Calculated properties

HSE06@PBE run on Ba3SrO2Br4 in Cm finished: calculated band gap = 4.68 eV
HSE06@PBE run on ordered In₀.₂₅Ga₀.₇₅Se₀.₅S₀.₅ in P3m1, uniaxial [11-20] strain of +1% finished: calculated band gap = 1.48 eV
PW91 run on strontium aluminum niobate in P4/mmm, under biaxial strain of -1% in the (100) plane finished: calculated band gap = 0.51 eV
HSE06@PBE run on wurtzite MgO in P63mc finished: calculated band gap = 4.99 eV [experiment: MgO (Fm-3m): band gap = 7.8 eV]
DFT-r2SCAN run on CdHgSSe in Pmm2 finished: calculated band gap = 0.31 eV
HSE06@PBE run on ordered PbHf₀.₅Zr₀.₅O₃ in P4mm finished: calculated band gap = 3.32 eV
DFT-PBE run on Pb₂SnTiO₆ in P4/mmm finished: calculated band gap = 1.77 eV
GW (G0W0 from PBE) run on C40 chromium disilicide in P6₂22, uniaxial [0001] strain of +1% finished: calculated band gap = 0.49 eV [experiment: unstrained CrSi2 (hexagonal C40, P6222): band gap = 0.4 eV (quoted from earlier experiments)]
HSEsol run on antimony telluride in R-3m, under biaxial strain of -2% in the (0001) plane finished: calculated band gap = 0.00 eV [experiment: unstrained Sb2Te3 (tetradymite, R-3m): band gap = 0.3 eV (298 K)]
DFT-PBEsol run on CdI2-type rhodium ditelluride, +2.4% biaxial strain in (0001), no Poisson relaxation finished: calculated band gap = 0.00 eV [experiment: unstrained RhTe2 (phase not stated): band gap = 0 eV (a metal, no gap)]
DFT-PBE run on TaVO₅ in I4mm, lattice parameters set to TaNbO₅ values (remark: doubtful: the gap is so narrow that the bands may be crossed or inverted) finished: calculated band gap = 0.08 eV
GW (G0W0 from PBE) run on dolomite-type SrB₂SnO₆ finished: calculated band gap = 6.29 eV
HSE06@PBE run on silica in Cc, uniaxial [100] strain of -3% finished: calculated band gap = 7.40 eV [experiment: unstrained SiO2 (phase not stated): band gap = 9.0 eV (indirect)]
DFT-PBE run on In4AsP3 in Pm finished: calculated band gap = 0.18 eV
LAK run on Fe₅Mn₃Pt₂ in R-3m finished: calculated band gap = 0.00 eV
WC run on In4PAs3 in P-4m2 finished: calculated band gap = 0.00 eV
GW (G0W0 from PBE) run on beta-gallium(II) sulfide finished: calculated band gap = 2.36 eV [experiment: band gap = 2.55 eV (derivative of transmittance and reflectance spectra)]
DFT-r2SCAN run on scandium aluminate in Cm finished: calculated band gap = 4.62 eV
DFT-r2SCAN run on zirconium nitride in P6₃/mmc, under biaxial strain of +3% in the (0001) plane finished: calculated band gap = 0.00 eV [experiment: unstrained ZrN (phase not stated): band gap = 0 eV (metallic, no gap)]
GW (G0W0 from PBE) run on PbCaO₂ in P-6m2 finished: calculated band gap = 1.87 eV
PBEsol0 run on BaSrZr2O6 in Pmm2, +1.5% uniaxial strain along [001] finished: calculated band gap = 5.58 eV
GLLB-SC run on ordered Sn₀.₁Si₀.₉ in I-4 finished: calculated band gap = 1.04 eV
DFT-PBE run on ordered InP₀.₈Sb₀.₂ in Imm2 finished: calculated band gap = 0.00 eV
rVV10 run on ordered Ga₂S₁.₅Te₁.₅ in C2/m, lattice parameters set to Sb₄S₃Te₃ values finished: calculated band gap = 0.00 eV
DFT-PBEsol run on ordered SnZr₀.₅Ti₀.₅O₃ in P4mm finished: calculated band gap = 1.41 eV
DFT-PBEsol run on anhydrite (calcium sulfate) in Cmcm, +1.6% uniaxial deformation along [100], cell otherwise fixed finished: calculated band gap = 6.00 eV
DFT-PBE run on ordered Hf₁.₅Ti₀.₅NbN₃ in C2/m finished: calculated band gap = 0.00 eV
DFT-r2SCAN run on BaCaW2O8 in I-4, at 15 GPa finished: calculated band gap = 4.51 eV
DFT (LDA) run on Sb4Te3Se3 in Cm, -2.25% biaxial strain in the (001) plane, other dimensions held finished: calculated band gap = 0.00 eV [experiment: unstrained Sb2Se1.5Te1.5 (alloy): optical gap = 0.09 eV (optical properties)]
DFT-r2SCAN run on ordered InGa₀.₅Al₀.₅O₃ in P-6m2 finished: calculated band gap = 2.47 eV
r²SCAN+D3(BJ) run on In2Ga6Se5S3 in P3m1 finished: calculated band gap = 1.13 eV
DFT-HSE06 run on Bi₃SbSe₃Te₃, free-standing 2D crystal finished: calculated band gap = 0.91 eV